Task: estimate the r2SCAN result for Y8Si5C (space group I-4) (+1.2% biaxial strain in the (001) plane).
Answer: V/N 23.8 A^3/atom

Task: estimate the PBEsol result for rhombohedral Ca₂Pd₃Zn (space group R-3m) (remark: without LO-TO splitting).
Answer: top zone-centre optical mode 249 1/cm

Q: What does PET-OMAD-S (machine-learned potential) give for monoclinic strontium carbide (space group C2/m)?
A: The V/N is 18.7 A^3/atom.
As measured, SrC2 (I4/mmm) has a volume of 19.09 Å³/atom (diffraction).

Q: What does PET-OMat-S (machine-learned potential) give for tetragonal Au₂In₂BiSb (space group P-4m2) (biaxially strained by +1% in the (001) plane)?
A: The E(ε) − E(0) is 1.025 meV per atom and the mean biaxial stress (tension positive) is 0.618 GPa.

Task: estimate the r2SCAN result for tetragonal InTlS₂ (space group I4/mcm).
Answer: V/N 26.4 A^3/atom
In experiments on InTlS2 (P63/mmc), the volume is 23.63 Å³/atom (diffraction).

Q: What does PET-MAD-S 1.6 (machine-learned potential) give for monoclinic PtAu₅ (space group C2/m) (P = 12 GPa)?
A: The wavenumber of the lowest-lying optical phonon at the Brillouin zone centre (negative if imaginary) is 69.29 1/cm.

Q: What does r2SCAN give for cubic TaRhAgCu (space group F-43m) (cell parameters taken from TaRhCoCu)?
A: The average DOS within approximately ±0.2 eV of the Fermi level is 0.799 states/eV per atom and the Fermi velocity averaged over the Fermi surface is 2.960 10⁵ m/s.

Q: What does AM05 give for CdZnS2 (space group P-4m2) (-0.8% uniaxial strain along [001])?
A: The calculated smallest direct gap is 1.419 eV.

Q: What does r2SCAN give for cubic TiCuPtAl (space group F-43m)?
A: The enthalpy of formation is -0.78 eV atom⁻¹.

Q: What does HSEsol give for orthorhombic Ti₂Ir₂Rh₃Pt (space group Fmmm)?
A: The V/N is 13.7 A^3/atom.

Task: estimate the DD-PBE0 result for trigonal Sc₂InN₃ (space group P-3m1) (+1% strain along [0001], no Poisson relaxation).
Answer: calculated smallest direct gap 2.810 eV

Task: estimate the PBEsol result for tetragonal YZnSn₂ (space group P4/nmm) (biaxially strained by +0.5% in the (001) plane).
Answer: average DOS within approximately ±0.2 eV of the Fermi level 0.415 states/eV per atom, E(ε) − E(0) 0.435 meV per atom and mean biaxial stress (tension positive) 0.655 GPa

Task: estimate the r²SCAN+SOC result for tetragonal HfCuCd (space group P4/nmm).
Answer: average DOS within approximately ±0.2 eV of the Fermi level 0.722 states/eV per atom

Task: estimate the PET-MAD-S 1.6 (machine-learned potential) result for HfTi2C2 (space group R-3m).
Answer: bulk modulus 163 GPa

Q: What does r²SCAN+D3(BJ) give for rhombohedral Zr₃Te₅Se (space group R3)?
A: The average DOS within approximately ±0.2 eV of the Fermi level is 0.172 states/eV per atom.

Task: estimate the r2SCAN result for tetragonal CoNiTe₂O₂ (space group P4mm) (biaxially strained by -1.2% in the (001) plane) (remark: doubtful).
Answer: V/N 18.0 A^3/atom

Task: estimate the PBEsol result for D019 Ni₃Sn (biaxially strained by +1.6% in the (10-10) plane) (remark: without LO-TO splitting).
Answer: top zone-centre optical mode 264 1/cm

Q: What does LDA give for HfZrNiSi3 (space group Amm2) (on the lattice of HfTiNiSi3)?
A: The average DOS within approximately ±0.2 eV of the Fermi level is 0.552 states/eV per atom.

Q: What does r2SCAN give for Nb2CuCS2 (space group P3m1)?
A: The wavenumber of the lowest-lying optical phonon at the Brillouin zone centre (negative if imaginary) is 94.33 1/cm.

Task: estimate the HSE06 result for defect chalcopyrite manganese thiogallate (biaxially strained by -3% in the (001) plane).
Answer: calculated electronic band gap 3.18 eV
When unstrained MnGa2S4 (I-4) is measured, the band gap is 3.75 eV (single crystal, along c, spectroscopic ellipsometry).

Q: What does HSE06+D3(BJ) give for tetragonal V₂S (space group P4/nmm)?
A: The wavenumber of the lowest-lying optical phonon at the Brillouin zone centre (negative if imaginary) is -124.5 1/cm.

Q: What does sX-LDA give for tetragonal AgIn₂AsTe₂ (space group I-4m2)?
A: The calculated electronic band gap is 0.24 eV.

Task: estimate the HISS result for epsilon-tantalum nitride (space group P-62m).
Answer: V/N 11.2 A^3/atom
In the lab, it shows a volume of 11.34 Å³/atom (diffraction).

Task: estimate the r2SCAN result for trigonal Mg₆Rh₂Pd (space group P-3m1).
Answer: ab-plane electron-phonon resistivity at room temperature 6.130 uOhm cm, phonon resistivity ρph parallel to c at room temperature 8.950 uOhm cm, electron-phonon coupling constant λ 0.143 and mean free path of electrons at room temperature 27.17 nm

Task: estimate the PBEsol result for tetragonal InGaTe₅ (space group I-4).
Answer: V/N 31.7 A^3/atom

Q: What does r2SCAN give for monoclinic Al₄Si₄AsP₃ (space group Cm)?
A: The average high-frequency dielectric constant is 9.112 and the orientationally averaged refractive index in the long-wavelength limit is 3.019.

Task: estimate the rev-vdW-DF2 result for rhombohedral scandium(III) selenide (space group R-3m).
Answer: bulk modulus 35 GPa

Q: What does PBEsol give for trigonal NaLiMgSe₂ (space group P3m1)?
A: The wavenumber of the lowest-lying optical phonon at the Brillouin zone centre (negative if imaginary) is 81.36 1/cm, the orientation-averaged phonon thermal conductivity at room temperature is 2.557 W/(m K), the lattice thermal conductivity κ⊥ (normal to c) at room temperature is 3.095 W/(m K), the lattice thermal conductivity parallel to c (300 K) is 1.482 W/(m K) and the average lattice thermal conductivity of the isotopically pure crystal at room temperature is 2.592 W/(m K).

Q: What does PET-MAD-S 1.6 (machine-learned potential) give for trigonal MgCu₂ZnGa₂ (space group P-3m1)?
A: The elastic stiffness coefficient c44 is 5.58 GPa and the Voigt-Reuss-Hill Poisson ratio ν_VRH is 0.398.

Q: What does LDA give for SrNiAuCd (space group R3m) (+1.5% biaxial strain in the (11-20) plane)?
A: The average DOS within approximately ±0.2 eV of the Fermi level is 0.473 states/eV per atom, the Fermi velocity averaged over the Fermi surface is 5.274 10⁵ m/s, the E(ε) − E(0) is 2.317 meV per atom and the mean biaxial stress (tension positive) is 1.181 GPa.

Task: estimate the PBEsol result for rhombohedral Pb₆CdSTe₆ (space group R3m) (under biaxial strain of +1.5% in the (0001) plane, other dimensions fixed) (remark: without LO-TO splitting).
Answer: top zone-centre optical mode 177 1/cm

Task: estimate the HSE06 result for orthorhombic CaMgS₂ (space group Cmcm).
Answer: a 4.073 Å, unit-cell parameter b 15.85 Å, c-axis length 5.523 Å, mass per unit volume 2.394 g/cc and ⟨dNN⟩ 2.522 Å